## LaPd2Ge2 (I4/mmm), (100) surface, 8.7 Å film
DFT (PBE) results
theoretical bandgap: 0.00 eV
experiment: bulk LaPd2Ge2 (I4/mmm): band gap 0 eV (a metal, no gap)